compound	symmetry	system	method	result	experiment
nickel(II) chloride (NiCl2)	Fd-3m	-	r2SCAN+rVV10	density ρ 3.68 g/cm^3; signed distance to the hull of all other phases (positive above) -368 meV per atom; cohesion energy 3.64 eV atom⁻¹	NiCl2 (R-3m): cohesive energy = 3.37 eV per atom (heats of formation); NiCl2 (hexagonal, R-3m): density = 3.55 g/cm³ (298 K)
MnNiGe	P4/nmm	transition: Curie	PBE linear response, Monte Carlo	linear-response Curie temperature TC 806 K	-
Li3Al2H8(BH4)	Pnma	-	r²SCAN	density ρ 0.71 g/cm^3; signed distance to the hull of all other phases (positive above) 37 meV per atom; cohesion energy 2.80 eV atom⁻¹	-
AgGaSi2P4	I-4	-	DD-r2SCANH with spin-orbit coupling	calculated Eg 1.85 eV	-
Tl3InCl4	R3m	-	r2SCAN+rVV10	density ρ 6.08 g/cm^3; cohesion energy 3.01 eV atom⁻¹	-
SrAl2ThO6	Pmma	-	r²SCAN	total magnetic moment per atom 0.00 μ_B/atom	-
LuHfN2Br	R-3m	-	r2SCAN+rVV10	density ρ 8.71 g/cm^3; signed distance to the hull of all other phases (positive above) -19 meV per atom; cohesion energy 6.52 eV atom⁻¹	-
cubic rubidium calcium fluoride	-	-	HSE06	calculated Eg 8.57 eV	band gap = 10.8 eV (perovskite, impurity luminescence excitation spectrum)
Ti2CoNi	Fm-3m	-	r²SCAN	total magnetic moment per atom 0.06 μ_B/atom	-
Zn5Te4S	I-4m2	-	HSE06	calculated Eg 2.13 eV	-
HfVB4	P6/mmm	-	r²SCAN	mean atomic volume 8.8 Å³ per atom	-
CsMnCl4	P4/mmm	-	r2SCAN+U+rVV10	total magnetic moment per atom 0.67 μ_B/atom	-
Mg2RuB2	Immm	-	r²SCAN	mean atomic volume 11.8 Å³ per atom	-
caesium zirconate (Cs2ZrO3)	Cmcm	-	HSEsol	total magnetic moment per atom 0.00 μ_B/atom	-
Ac4Cu3IrO12	P-1	-	r²SCAN	signed distance to the hull of all other phases (positive above) -5 meV per atom; density of states at the Fermi energy 0.11 per eV per atom	-
PrAuBi2	P4/nmm	-	the free ion's multiplets	μ_eff (free f ion, 300 K) 3.6 μB	-
Mn2GeO6	P-31m	-	r²SCAN	bulk modulus B 257 GPa	-
CuTaS3	Cmcm	-	rev-vdW-DF2	mean atomic volume 17.3 Å³ per atom	CuTaS3 (Pnma): volume = 19.80 Å³/atom (diffraction)
LiScSe2	Pm	-	r2SCAN+rVV10	mean atomic volume 20.5 Å³ per atom	-
D022 niobium trialuminide	I4/mmm	-	PBE	total magnetic moment per atom 0.00 μ_B/atom	-
Y2SeS2	Fddd	start: r²SCAN	G0W0@r2SCAN	minimum over k of Ec(k) − Ev(k) in r2SCAN-based G0W0 3.00 eV; smallest vertical gap minus band gap by single-shot GW on r2SCAN orbitals 0.04 eV	-
Yb3TlH	Pm-3m	-	r²SCAN	density ρ 10.59 g/cm^3; signed distance to the hull of all other phases (positive above) 49 meV per atom; cohesion energy 2.53 eV atom⁻¹; density of states at the Fermi energy 0.93 per eV per atom	-
Na2Au	Pnma	-	r²SCAN	density ρ 5.09 g/cm^3; signed distance to the hull of all other phases (positive above) 52 meV per atom; cohesion energy 2.09 eV atom⁻¹; density of states at the Fermi energy 0.26 per eV per atom	-
Cs4FeO4	I-4	-	PBE	largest atom-resolved magnetic moment 2.67 μB; spontaneous magnetization 0.00 T; ferromagnetic stabilization energy relative to the lowest competing magnetic order -3 meV per magnetic atom	-